Ta4WN5 [P-6m2] / r2SCAN meta-GGA / ρ: 15.17 g/cc / mean nearest-neighbour (NN) spacing: 2.215 Å / a: 2.932 Å / unit-cell parameter c: 14.38 Å / mean W-site bond distance (CN = 6): 2.197 Å
cadmium zinc sulfide (CdZnS2) [P-4m2] / DFT (PBEsol) / ρ: 4.591 g/cc / mean nearest-neighbour (NN) spacing: 2.382 Å / a: 3.933 Å / unit-cell parameter c: 5.657 Å / minimum Cd–neighbor distance d_min: 2.510 Å
TaRe intermetallic [Cmmm] / DFT-LDA / ρ: 19.54 g/cc / mean nearest-neighbour (NN) spacing: 2.706 Å / a: 3.142 Å / b: 4.507 Å / unit-cell parameter c: 4.406 Å / mean Re-site bond distance (CN = 8): 2.727 Å
KO [P-62m] / DFT (PBEsol) / ρ: 2.577 g/cc / mean nearest-neighbour (NN) spacing: 2.074 Å / a: 6.994 Å / unit-cell parameter c: 5.029 Å / mean distance between the O site and its first-shell neighbors: 1.514 Å; vs measured: KO (Cmce): density = 2.4 g/cm³
hexagonal close-packed Pd / DFT (PBEsol) / ρ: 12.09 g/cc / mean nearest-neighbour (NN) spacing: 2.719 Å / a: 2.719 Å / unit-cell parameter c: 4.567 Å / mean Pd-site bond distance (CN = 12): 2.745 Å; vs measured: Pd (cubic, Fm-3m): density = 12 g/cm³ (293 K)
Ir2NiAg2Cu7 intermetallic [Pmm2] / DFT-LDA / ρ: 12.46 g/cc / mean nearest-neighbour (NN) spacing: 2.539 Å / a: 3.640 Å / b: 3.678 Å / unit-cell parameter c: 10.98 Å / mean Ir-site bond distance (CN = 12): 2.577 Å
M'-type YTaO4, started as Pc / DFT (PBEsol) / ρ: 7.630 g/cc / mean nearest-neighbour (NN) spacing: 1.978 Å / a: 5.105 Å / b: 5.422 Å / unit-cell parameter c: 5.287 Å / β (conventional cell): 96.73 degrees; vs measured: a = 5.108 Å (powder XRD, on the paper's own axes); YTaO4 (M' monoclinic, P2/c): density = 7.55 g/cm³ (lightly doped phosphor)
Cd3SSe2 [I4/mmm] / DFT (PBEsol) / ρ: 6.765 g/cc / mean nearest-neighbour (NN) spacing: 2.735 Å / a: 3.937 Å / unit-cell parameter c: 16.70 Å / mean Cd-site bond distance (CN = 6): 2.784 Å
GeSnO4 [F-43m] / DFT (PBEsol) / ρ: 2.872 g/cc / mean nearest-neighbour (NN) spacing: 1.755 Å / a: 8.390 Å / mean Sn-site bond distance (CN = 4): 1.909 Å
VMn intermetallic [Pm-3m], -3% biaxial strain in the (001) plane / DFT (PBEsol) / ρ: 8.044 g/cc / mean nearest-neighbour (NN) spacing: 2.423 Å / minimum first-shell coordination distance d_min of V: 2.423 Å / distance from V to its farthest first-shell neighbor: 2.423 Å / (001) out-of-plane strain: 1.717 %
Hf8C3N3 [C2/m], C2/m order with 67% unlike pairs / r2SCAN meta-GGA / ρ: 13.11 g/cc / mean nearest-neighbour (NN) spacing: 2.237 Å / a: 10.27 Å / b: 4.553 Å / unit-cell parameter c: 9.114 Å / β (conventional cell): 116.4 degrees
La2ScCr intermetallic [Pmm2] / DFT-LDA / ρ: 6.492 g/cc / mean nearest-neighbour (NN) spacing: 3.054 Å / a: 3.281 Å / b: 5.024 Å / unit-cell parameter c: 5.815 Å / mean Cr-site bond distance (CN = 12): 3.212 Å
TiSiO4 [P2] / DFT (PBE) / ρ: 2.322 g/cc / mean nearest-neighbour (NN) spacing: 1.683 Å / a: 5.920 Å / b: 5.413 Å / unit-cell parameter c: 9.370 Å / β (conventional cell): 90.06 degrees
GeScSbTe4 [R3m] / rVV10 / ρ: 5.697 g/cc / mean nearest-neighbour (NN) spacing: 2.967 Å / a: 4.265 Å / unit-cell parameter c: 41.61 Å / mean Sc-site bond distance (CN = 6): 2.999 Å
hafnium tungsten nitride (HfWN2) [P-6m2], P-6m2 order with 62% unlike pairs / DFT (PBE) / ρ: 14.65 g/cc / mean nearest-neighbour (NN) spacing: 2.209 Å / a: 5.918 Å / unit-cell parameter c: 5.836 Å
VPt3 intermetallic [Pm-3m] / DFT (PBEsol) / ρ: 18.23 g/cc / mean nearest-neighbour (NN) spacing: 2.736 Å / a: 3.870 Å / mean V-site bond distance (CN = 12): 2.736 Å; vs measured: a = 3.87 Å (diffraction)